DFT results

P2TeO8 [C2/m] by r²SCAN+D3(BJ) -> atomic volume 14.6 A^3/atom
Mg2Zn3S4Se [Imm2] by HSE -> formation energy per atom -1.15 eV atom⁻¹
Ti3STe5 [P3m1], +2% biaxial strain in the (0001) plane by rev-vdW-DF2 -> atomic volume 25.9 A^3/atom
Mn5Ga3 [I4/mcm, no. 140] by GGA-PBEsol (remark: without LO-TO splitting) -> top zone-centre optical mode 322 cm^-1
Y2Sc3Ga2N7 [I4mm, no. 107] by r²SCAN -> m_e* 0.18 mₑ
L12 FePd3 [Pm-3m], at 7.5 GPa by DFT-LDA -> density of states within about 0.2 eV of the Fermi energy 1.132 states/eV per atom, DOS spin polarization near E_F -55.02 %, largest on-site spin moment 3.086 μ_B; vs measured: FePd3 (Pm-3m) at ambient pressure: ordered moment = 3 μB (for Fe, neutron diffraction)
Pt4B [R-3m, no. 166] by WC -> density of states within about 0.2 eV of the Fermi energy 0.662 states/eV per atom
Lu4ZrAg5 [P4/mmm], +5.4% shear strain between [001] and [110] by GGA-PBEsol -> density of states within about 0.2 eV of the Fermi energy 0.778 states/eV per atom, E_strain 8.367 meV/atom, shear stress σ_s 2.436 GPa
TaNbZr2Ti4As4 [Amm2, no. 38] by HSE (remark: doubtful: it includes the strain energy of another functional's geometry) -> formation energy per atom -0.92 eV atom⁻¹
MoAu4 [C2/m], -1% biaxial strain in the (010) plane by EAM (force field) -> atomic volume 17.1 A^3/atom
CuSnF6 [I4/m, no. 87] by GGA-PBEsol -> formation energy per atom -2.08 eV atom⁻¹
Co2Al3 [P-3m1, no. 164] by GGA-PBEsol -> density of states within about 0.2 eV of the Fermi energy 0.785 states/eV per atom
Rh2CoNiAl4 [R-3m, no. 166] by HSE -> density of states within about 0.2 eV of the Fermi energy 0.502 states/eV per atom
Nb2Co8NiAl [P3m1] by r²SCAN -> net spin moment 0.94 μB per atom
ordered Cd0.75Zn0.25Se [R3m, no. 160] by BEEF-vdW -> atomic volume 28.9 A^3/atom
Rh3Zn2Sb [P-3m1, no. 164] by r²SCAN -> cell length a 4.347 Å, unit cell dimension c 5.329 Å, ρ 10.68 g cm⁻³, mean NN distance 2.594 Å